DFT results

OsCdF<sub>6</sub> (R-3) | DFT-r2SCAN | total magnetic moment per atom: 0.25 μB/atom
In<sub>4</sub>Al<sub>2</sub>N<sub>3</sub>As<sub>3</sub> (Amm2) | DFT (LDA) | electronic density of states near the Fermi level (within about 0.4 eV): 0.162 states/eV per atom
TaTl<sub>2</sub>CsSe<sub>4</sub> (I-42m) | DFT-r2SCAN (remark: doubtful) | effective mass of electrons: 1.23 m0
AlCoPt (Pnma) | MACE-MPA-0 (machine-learned potential) | Debye temperature (elastic): 341.1 K
PbZn5S5Se (P3m1) | WC | effective mass of electrons: 0.97 m0
V3CuN (Pm-3m) | DFT-HSE06 | calculated band gap: 0.00 eV
NiMnBaAs<sub>2</sub> (I-4m2), ↑↑↓ spin order | BEEF-vdW | calculated band gap: 0.00 eV
1T-NbSe2 (P-3m1), +3% shear strain between [0001] and [11-20] | GFN1-xTB (tight binding) | electronic density of states near the Fermi level (within about 0.2 eV): 1.208 states/eV per atom | average v<sub>F</sub>: 2.044 10⁵ m/s | strain energy E<sub>s</sub>: 2.011 meV/atom | σ<sub>shear</sub>: 1.238 GPa
NbS3 (Cmcm) | vdW-DF-C09 (remark: doubtful: it includes the strain energy of another functional's geometry) | ΔH<sub>f</sub>: -1.22 eV atom⁻¹
SnS<sub>2</sub>O<sub>8</sub> (C2/m) | evGW0@r²SCAN | calculated minimum vertical band gap: 6.508 eV
Mo<sub>2</sub>SnS<sub>5</sub>Te (P3m1) | vdW-DF2 | ΔH<sub>f</sub>: -0.45 eV atom⁻¹
BiAlCl6 (R-3) | SevenNet-0 (machine-learned potential) | average volume per atom: 26.5 Å3/atom [lab value: BiAlCl6 (P21/c): volume = 29.79 Å³/atom (diffraction)]
HfNbMo2N4 (P3m1) | DFT-r2SCAN | electronic density of states near the Fermi level (within about 0.4 eV): 0.496 states/eV per atom
Cd<sub>5</sub>HgS<sub>4</sub>Te<sub>2</sub> (P3m1) | DFT-r2SCAN | Voigt–Reuss–Hill shear modulus: 14.79 GPa | Young's modulus (Voigt–Reuss–Hill average): 40.49 GPa | elastic tensor component C<sub>11</sub>: 72.60 GPa | elastic tensor component C<sub>12</sub>: 43.23 GPa | elastic tensor component C<sub>13</sub>: 37.90 GPa | elastic tensor component C<sub>33</sub>: 80.49 GPa
BiAgSr<sub>2</sub> (Fm-3m) | HSE12s (remark: doubtful: it includes the strain energy of another functional's geometry) | ΔE relative to P4/mmm (form 1): -123.7 meV/atom
A15 Nb | DFT-PBEsol | electronic density of states near the Fermi level (within about 0.2 eV): 1.442 states/eV per atom